- BaY2NiO5 (space group Immm): PBE heat of formation -2.7 eV per atom
- KCl₉ (space group Cmmm, orthorhombic): r²SCAN density ρ 1.60 g/cm³, atomization energy per atom 1.71 eV per atom
- PbBeGeO₄ (space group Cm, monoclinic): r²SCAN heat of formation -2.0 eV per atom
- Lu2Ni4InBi (space group P4/mmm): r²SCAN volume 16 A^3/atom
- MgHgF₄ (space group Cmmm, orthorhombic): HSE06 calculated E_g^dir 4.41 eV, density ρ 6.00 g/cm³, E_hull (compound itself excluded from the hull) 51 meV/atom
- LiYS₂ (space group Pnma, orthorhombic): HSE06 calculated E_g^dir 3.21 eV
- SbAs3Se6 (space group P1): r2SCAN+rVV10 magnetic moment 0.0 μ_B/atom
- KCrO₂ (space group P6₃/mmc, hexagonal): r2SCAN+rVV10 calculated E_g^dir 3.00 eV
- Li₂MnZnP₂ (space group P4/nmm, tetragonal): HSE06 calculated E_g^dir 1.79 eV
- delafossite AgLuO2 (space group R-3m): HSE06 calculated energy band gap 3.5 eV
- Pt₂SBr₂ (space group I4̄m2, tetragonal): HSE06+D3 density ρ 9.15 g/cm³, E_hull (compound itself excluded from the hull) 570 meV/atom
- La₂Ta₂O₇Br₂ (space group C2/m, monoclinic): HSE06 calculated energy band gap 3.9 eV
- Os₂MnSn (space group Fm3̄m, cubic): r²SCAN density ρ 15.23 g/cm³, atomization energy per atom 5.53 eV per atom, electronic density of states at the Fermi level N(E_F) 0.64 per eV per atom
- ZnBe₂N₂ (space group R3̄m, rhombohedral): PBEsol magnetic moment 0.0 μ_B/atom
- AcMnPO (space group P4/nmm, tetragonal): r²SCAN largest site-resolved magnetic moment 3.81 μB, magnetisation μ_0M 0.00 T, ferromagnetic stabilization energy relative to the lowest competing magnetic order -521.8 meV per magnetic atom
- CsPbIO₆ (space group P312, trigonal): r2SCAN+rVV10 magnetic moment 0.0 μ_B/atom
- CsCr₂F₆ (space group Imma, orthorhombic): HSE06 heat of formation -3.0 eV per atom
- OsSbTe (space group P2₁/c, monoclinic), no spin: PBE density ρ 10.58 g/cm³, atomization energy per atom 4.57 eV per atom; vs experimental value: OsSbTe (arsenopyrite type, P21/c): density 10.96 g/cm³ (298 K, X-ray density)
- BaCu₂O₄ (space group Cmmm, orthorhombic): r²SCAN shear elastic modulus 29 GPa, Young's modulus of elasticity 76 GPa
- SnBrCl (space group R3̄, rhombohedral): r2SCAN+rVV10 density ρ 3.42 g/cm³, atomization energy per atom 3.05 eV per atom
- CrVO4-type InPO₄: r2SCAN+U volume 12 A^3/atom; vs experimental value: volume 11.75 Å³/atom (diffraction)
- Ni₄TeO₈ (space group C2/m, monoclinic): r²SCAN volume 11 A^3/atom
- rhombohedral La₂CoMnO₆: r2SCAN+U volume 12 A^3/atom
- K₂NiPdF₆ (space group Fm3̄m, cubic): r²SCAN density ρ 4.22 g/cm³, E_hull (compound itself excluded from the hull) -8 meV/atom, atomization energy per atom 3.95 eV per atom
- Tl₂HgSb₂Te₅ (space group P3m1, trigonal): r2SCAN+rVV10 volume 34 A^3/atom
- KCuAu₂S₂ (space group C2/m, monoclinic): HSE06 calculated E_g^dir 2.47 eV
- KSc₂F₇ (space group Cmmm, orthorhombic): r²SCAN volume 13 A^3/atom
- TiV₂Mo (space group Fm3̄m, cubic): PBE heat of formation 0.0 eV per atom
- Th2O2NH (space group P-4m2): PBEsol, harmonic softest optical mode frequency at q = 0 in GGA-PBEsol (negative if unstable) 78 cm⁻¹, PBEsol maximum zone-center phonon frequency without the nonanalytic term 1074 cm⁻¹, lowest cell-doubling zone-boundary phonon frequency from PBEsol (imaginary frequencies given as negative) 42 cm⁻¹, largest imaginary phonon frequency from PBEsol (shown as negative, 0 if none) 0 cm⁻¹, maximum lattice vibrational frequency at the PBEsol level 1087 cm⁻¹, average phonon frequency (PBEsol) 409 cm⁻¹
- CdGa₄Sb₄Te (space group Imm2, orthorhombic): r2SCAN+rVV10 volume 30 A^3/atom
- Fe₃O₂F₅ (space group C2, monoclinic): r2SCAN+U heat of formation -2.3 eV per atom
- Ag₂BaGeSe₄ (space group I222, orthorhombic): HSE06 magnetic moment 0.0 μ_B/atom